Np1 S2 in P4/nmm, no. 129; DFT (PBEsol); cell parameter a 3.856 Å; unit-cell parameter c 7.457 Å; ρ_calc 9.020 g/cm3; average nearest-neighbor distance ⟨dNN⟩ 2.757 Å
alpha-SnSe in Pnma, no. 62; rev-vdW-DF2; cell parameter a 11.72 Å; unit-cell parameter b 4.209 Å; unit-cell parameter c 4.439 Å; ρ_calc 5.999 g/cm3; average nearest-neighbor distance ⟨dNN⟩ 2.777 Å; min. NN distance for Sn 2.777 Å [measured: a = 4.19, b = 4.46, c = 11.57 Å (orthorhombic layered, on the paper's own axes), density 6.18 g/cm³ (orthorhombic distorted rock salt, 300 K)]